Simulation summary

lead bismuth telluride (PbBi2Te4) in I-4m2 by PET-OMat-S (machine-learned potential) (remark: without LO-TO splitting) → highest Γ-point phonon frequency 109 1/cm
Ge2Si3 in R3m, +1.2% biaxial strain in the (0001) plane by PBE → out-of-plane strain normal to (0001) -0.427 %
tungsten aluminum silicide (W6AlSi) in Pm-3 by SevenNet-l3i5 (machine-learned potential) → longitudinal sound speed in the polycrystalline material 4.779 km/s, transverse acoustic velocity vT in polycrystalline form 2.261 km/s, Debye temperature from elastic constants 302.5 K
SnSSe in Cc, +1.6% uniaxial deformation along [010], cell otherwise fixed by MACE-MPA-0 (machine-learned potential) → E(ε) − E(0) 0.405 meV per atom, uniaxial stress σ (positive in tension) 0.251 GPa
molybdenum telluride (MoTe2), 2D sheet by PBEsol → electron affinity 3.7 eV
rock-salt LiCl in Fm-3m, -1% biaxial strain in the (001) plane by PET-MAD-S 1.6 (machine-learned potential) (remark: without LO-TO splitting) → highest Γ-point phonon frequency 212 1/cm; vs experimental value: LiCl (Fm-3m): highest zone-centre phonon = 201 cm⁻¹ (film, far-infrared transmission)
potassium sodium selenide (K5NaSe3) in P-62m by PET-MAD-S 1.6 (machine-learned potential) → lowest Γ-point phonon frequency excluding acoustic modes (imaginary reported as negative) -53.47 1/cm
lead tin sulfide (PbSn4S5) in I4/mmm by WC → mean atomic volume 25 Å³ per atom